1. Sr₂MoO₄ [I4/mmm, No. 139], at a pressure of 6 GPa: DFT-PBEsol a 3.837 Å, unit-cell parameter c 12.66 Å, D_calc 5.974 g/cm3, average nearest-neighbor distance ⟨dNN⟩ 2.092 Å; vs experiment: Sr2MoO4 (K2MgF4 type, I4/mmm) at ambient pressure: a = 3.92, c = 12.84 Å
2. NiFe [Pmmn]: DFT-PBEsol a 2.505 Å, cell parameter along the b axis 3.402 Å, unit-cell parameter c 5.073 Å, D_calc 8.800 g/cm3, average nearest-neighbor distance ⟨dNN⟩ 2.434 Å, minimum first-shell coordination distance d_min of Fe 2.434 Å; vs experiment: NiFe (tetrataenite, P4/mmm): density = 8.275 g/cm³ (calculated from cell)
3. Pb2TiRuO6 [Pmm2], -0.8% biaxial strain in the (001) plane: DFT-PBE a 3.923 Å, cell parameter along the b axis 7.956 Å, unit-cell parameter c 4.026 Å, D_calc 8.711 g/cm3, average nearest-neighbor distance ⟨dNN⟩ 2.063 Å, minimum first-shell coordination distance d_min of Pb 2.572 Å
4. W₂Mo₂Se₃Te₅ [P3m1, No. 156], +1.6% equibiaxial strain in (0001): rev-vdW-DF2 a 3.503 Å, unit-cell parameter c 27.15 Å, D_calc 8.258 g/cm3, average nearest-neighbor distance ⟨dNN⟩ 2.670 Å, minimum first-shell coordination distance d_min of W 2.730 Å, longest W–X distance (X = first-shell neighbor) 2.732 Å
5. NbW₂MoC₄ [Cmm2, No. 35]: DFT-PBE a 5.700 Å, cell parameter along the b axis 5.897 Å, unit-cell parameter c 5.108 Å, D_calc 11.70 g/cm3, average nearest-neighbor distance ⟨dNN⟩ 2.201 Å
6. LaCuOSe [P4/nmm, No. 129]: DFT-PBEsol a 4.017 Å, unit-cell parameter c 8.643 Å, D_calc 7.084 g/cm3, average nearest-neighbor distance ⟨dNN⟩ 2.420 Å, minimum first-shell coordination distance d_min of Se 2.483 Å, longest Se–X distance (X = first-shell neighbor) 2.483 Å; vs experiment: a = 4.066, c = 8.812 Å
7. K₂PtC₂ [P-3m1, No. 164]: DFT-PBE a 5.216 Å, unit-cell parameter c 5.221 Å, D_calc 4.013 g/cm3, average nearest-neighbor distance ⟨dNN⟩ 2.129 Å, minimum first-shell coordination distance d_min of Pt 1.972 Å, longest Pt–X distance (X = first-shell neighbor) 1.972 Å; vs experiment: a = 5.123 Å (298 K, neutron powder diffraction)
8. CdCo₂GeO₅ [P4/nmm, No. 129]: PBE+U a 6.759 Å, unit-cell parameter c 4.863 Å
9. YMnTeO₆ [C2/c, No. 15]: PBE+U a 5.337 Å, cell parameter along the b axis 8.841 Å, unit-cell parameter c 9.792 Å, β (conventional cell) 91.40 deg
10. NdOCl [Cmme], +2% uniaxial strain along [100]: DFT-PBE a 5.774 Å, cell parameter along the b axis 5.691 Å, unit-cell parameter c 6.846 Å, D_calc 5.777 g/cm3, average nearest-neighbor distance ⟨dNN⟩ 2.611 Å, minimum first-shell coordination distance d_min of O 2.346 Å
11. Ti₃Ru₂Al₃ [Pmm2, No. 25], -0.8% [100] uniaxial strain: DFT-PBE a 3.151 Å, cell parameter along the b axis 4.356 Å, unit-cell parameter c 8.759 Å, D_calc 5.893 g/cm3, average nearest-neighbor distance ⟨dNN⟩ 2.622 Å, minimum first-shell coordination distance d_min of Al 2.547 Å
12. MoGaAs [I4mm, No. 107]: DFT-PBEsol a 3.279 Å, unit-cell parameter c 8.331 Å, D_calc 8.918 g/cm3, average nearest-neighbor distance ⟨dNN⟩ 2.645 Å, minimum first-shell coordination distance d_min of Mo 2.628 Å, longest Mo–X distance (X = first-shell neighbor) 3.279 Å
13. WMo₇N₈ [P-6m2, No. 187]: DFT-PBEsol a 2.833 Å, unit-cell parameter c 22.64 Å, D_calc 10.21 g/cm3, average nearest-neighbor distance ⟨dNN⟩ 2.143 Å, minimum first-shell coordination distance d_min of Mo 2.129 Å, longest Mo–X distance (X = first-shell neighbor) 2.226 Å
14. orthorhombic MgGeN₂ [Pna2₁, No. 33], +2% equibiaxial strain in (001): DFT-PBEsol a 5.609 Å, cell parameter along the b axis 6.752 Å, unit-cell parameter c 5.106 Å, D_calc 4.292 g/cm3, average nearest-neighbor distance ⟨dNN⟩ 1.930 Å, minimum first-shell coordination distance d_min of N 1.863 Å; vs experiment: MgGeN2 (wurtzite-derived orthorhombic, Pna21): a = 5.494, b = 6.611, c = 5.166 Å (powder, on the paper's own axes); unstrained MgGeN2 (Pna21): density = 4.41 g/cm³ (X-ray density, X-ray powder diffraction)
15. ScZn2Se3F [P-6m2]: DFT-PBEsol a 3.736 Å, unit-cell parameter c 9.935 Å, D_calc 5.968 g/cm3, average nearest-neighbor distance ⟨dNN⟩ 2.486 Å
16. Y₃Sc₂InN₆ [Pm, No. 6]: DFT-PBEsol a 5.763 Å, cell parameter along the b axis 3.329 Å, unit-cell parameter c 8.138 Å, D_calc 5.908 g/cm3, average nearest-neighbor distance ⟨dNN⟩ 2.290 Å, β (conventional cell) 90.65 deg
17. Co₄GeSi₃ [P2₁, No. 4], at a pressure of 2.5 GPa: DFT-PBE a 6.295 Å, cell parameter along the b axis 4.465 Å, unit-cell parameter c 6.331 Å, D_calc 7.328 g/cm3, average nearest-neighbor distance ⟨dNN⟩ 2.325 Å, minimum first-shell coordination distance d_min of Co 2.305 Å
18. FePtPdNi [Pmmm, No. 47], at a pressure of 4 GPa: DFT-PBE a 3.647 Å, cell parameter along the b axis 3.820 Å, unit-cell parameter c 3.843 Å, D_calc 12.90 g/cm3, average nearest-neighbor distance ⟨dNN⟩ 2.641 Å, minimum first-shell coordination distance d_min of Ni 2.641 Å
19. CoAs₂ [Pnnm, No. 58], -1% [100] uniaxial strain: DFT-PBE a 5.068 Å, cell parameter along the b axis 5.912 Å, unit-cell parameter c 3.142 Å, D_calc 7.366 g/cm3, average nearest-neighbor distance ⟨dNN⟩ 2.352 Å, minimum first-shell coordination distance d_min of Co 2.352 Å; vs experiment: unstrained CoAs2 (orthorhombic, Pnnm): density = 7.2 g/cm³
20. Sn₃Pb₃C₄Ge₂ [P3m1, No. 156]: rev-vdW-DF2 a 3.897 Å, unit-cell parameter c 19.82 Å, D_calc 7.460 g/cm3, average nearest-neighbor distance ⟨dNN⟩ 2.308 Å, minimum first-shell coordination distance d_min of Ge 2.570 Å, longest Ge–X distance (X = first-shell neighbor) 2.800 Å
21. MnVGaSn₂ [Cmce, No. 64]: DFT-PBE a 5.596 Å, cell parameter along the b axis 18.77 Å, unit-cell parameter c 6.772 Å
22. RbCrTa₂O₇ [Pmc2₁, No. 26]: PBE+U a 11.10 Å, cell parameter along the b axis 5.174 Å, unit-cell parameter c 5.407 Å
23. SrMn9Ge2 [I41/amd]: DFT-PBE a 10.10 Å, unit-cell parameter c 6.427 Å
24. Cd₄S₂SeTe [Pm, No. 6], at a pressure of 0.5 GPa: DFT-PBEsol a 6.991 Å, cell parameter along the b axis 4.273 Å, unit-cell parameter c 7.389 Å, D_calc 5.419 g/cm3, average nearest-neighbor distance ⟨dNN⟩ 2.567 Å, minimum first-shell coordination distance d_min of Te 2.741 Å
25. CaPbNb₂O₆ [P4/mmm, No. 123]: DFT-PBEsol a 4.002 Å, unit-cell parameter c 8.038 Å, D_calc 6.825 g/cm3, average nearest-neighbor distance ⟨dNN⟩ 2.156 Å
26. KLaRu₂O₆ [I-42m, No. 121]: DFT-r2SCAN a 5.515 Å, unit-cell parameter c 7.979 Å, D_calc 6.515 g/cm3, average nearest-neighbor distance ⟨dNN⟩ 2.101 Å, minimum first-shell coordination distance d_min of Ru 1.986 Å, longest Ru–X distance (X = first-shell neighbor) 1.995 Å
27. TiPt₂NiSi₄ [Pm, No. 6], +1.6% equibiaxial strain in (010): DFT-PBE a 5.615 Å, cell parameter along the b axis 3.428 Å, unit-cell parameter c 6.235 Å, D_calc 8.428 g/cm3, average nearest-neighbor distance ⟨dNN⟩ 2.431 Å, minimum first-shell coordination distance d_min of Ni 2.374 Å
28. AuSbS₂ [P3m1, No. 156], at a pressure of 1 GPa: DFT-PBEsol a 4.435 Å, unit-cell parameter c 5.800 Å, D_calc 6.434 g/cm3, average nearest-neighbor distance ⟨dNN⟩ 2.435 Å, minimum first-shell coordination distance d_min of S 2.434 Å, longest S–X distance (X = first-shell neighbor) 2.616 Å
29. Fe2CoPt3Ni2 [Pmm2]: DFT-PBE a 3.702 Å, cell parameter along the b axis 3.781 Å, unit-cell parameter c 7.499 Å, D_calc 13.82 g/cm3, average nearest-neighbor distance ⟨dNN⟩ 2.597 Å, minimum first-shell coordination distance d_min of Fe 2.579 Å
30. Sr₂HfNbO₆ [P4/mmm, No. 123]: DFT-PBEsol a 4.053 Å, unit-cell parameter c 8.133 Å, D_calc 6.744 g/cm3, average nearest-neighbor distance ⟨dNN⟩ 2.190 Å
31. VBC [P-6m2, No. 187], +1.2% equibiaxial strain in (11-20): DFT (LDA) a 2.770 Å, unit-cell parameter c 3.375 Å, D_calc 5.522 g/cm3, average nearest-neighbor distance ⟨dNN⟩ 1.820 Å, minimum first-shell coordination distance d_min of B 1.588 Å, longest B–X distance (X = first-shell neighbor) 1.596 Å
32. La2YScO6 [P3m1]: DFT-PBE a 3.777 Å, unit-cell parameter c 11.76 Å, D_calc 5.800 g/cm3, average nearest-neighbor distance ⟨dNN⟩ 2.294 Å